Calculations on Ta3Ge4Si2 (space group C2) (+0.75% shear strain between [010] and [001]) with DFT (r2SCAN) yield a mean distance to the nearest neighbour of 2.605 Å, a shortest distance from Ge to its first shell of neighbours of 2.611 Å and a longest distance from Ge to its first shell of neighbours of 3.368 Å.

Calculations on W$_{2}$Mo$_{2}$S$_{3}$Se$_{5}$ (space group P3m1) (-3% (0001) biaxial strain, out-of-plane dimension fixed) with PBE+D3(BJ) yield a hole mass (harmonic mean over directions) of 1.281 m_e, an energy relative to the unstrained cell of 29.09 meV/atom and a mean in-plane stress, positive in tension of -8.657 GPa.

With PET-OMat-S (machine-learned potential), we obtain for BiCrO$_{3}$ (space group R32) (uniaxial strain ∥ [0001]: -1%) a volume of 13.4 Å³ per atom. In experiments on unstrained BiCrO3 (C2/c), the volume is 11.79 Å³/atom (130 K, diffraction).

Calculations on NbP (space group Fm$\bar{3}$m) with DFT (r2SCAN) (remark: doubtful: it includes the strain energy of another functional's geometry) yield an energy of formation of -0.71 eV per atom.

Calculations on a two-dimensional (2D) nanosheet of LaTe$_{3}$ with DFT (PBE) yield a lattice constant a of 4.428 Å, a mean distance to the nearest neighbour of 3.200 Å, a height between the outermost atoms of 9.578 Å, a shortest distance from La to its first shell of neighbours of 3.269 Å and a longest distance from La to its first shell of neighbours of 3.436 Å.

With DFT (PBEsol), we obtain for SnGe2SiO8 (space group Imm2) a calculated smallest direct gap of 1.708 eV.

Calculations on Hf$_{4}$NbN$_{5}$ (space group I4/mmm) with PET-OMat-S (machine-learned potential) yield a lowest optical phonon at the zone centre (negative if imaginary) of 73.93 cm⁻¹.

With SevenNet-l3i5 (machine-learned potential), we obtain for HfWN2 (space group P-6) (+2.4% biaxial strain in the (0001) plane) an energy relative to the unstrained cell of 11.73 meV/atom and a mean in-plane stress, positive in tension of 6.152 GPa.